First-principles data

formula	symmetry	case	expt.	method	result
ordered Sn0.75Ge0.25	P-4m2	-	-	GGA-PBEsol	average DOS within approximately ±0.4 eV of the Fermi level 0.126 states/eV per atom
ordered Hf0.25Zr0.5Ti0.25O2	P2	nitrogen incorporated on the oxygen sublattice (site 2 of 4), 1 in every 32 substituted	-	GGA-PBEsol	total magnetization of the cell 1 μB; largest single-site spin moment (m_max) 0.543 μB
Ba2NaAgCu2O4	P-1	Pb substituting for Cu (6-fold site), 1 in 6	-	GGA-PBE	substitutional energy 1.13 eV
Mn-Fe-Co compound Mn2Fe2Co	C2/m	-	-	GGA-PBEsol	minimum nearest-neighbour distance 2.382 Å
ordered Si2.5Ge1.5C	Cm	(010) face, d_slab = 3.5 Å	-	GGA-PBEsol	mean nearest-neighbor separation 2.027 Å; slab thickness between the outermost nuclei 3.489 Å; minimum nearest-neighbour distance 1.799 Å
GeN4Si2	P21/m	neutral nitrogen vacancy defect (site 3 of 4), calculated in a cell of 28 atoms	-	GGA-PBEsol	average displacement of first-nearest-neighbor atoms away from the defect site -0.092 Å; largest displacement magnitude among host-lattice atoms 0.202 Å
BaSrTi2O6	I4mm	neutral O vacancy (5-fold site), 30-atom cell, from the pure elements	-	MACE-MPA-0 (machine-learned potential)	ΔE_f 5.19 eV
Mo (molybdenum)	-	(110) face, d_slab = 17.6 Å	work function = 4.95 eV ((110) face)	GGA-PBE	WF 4.04 eV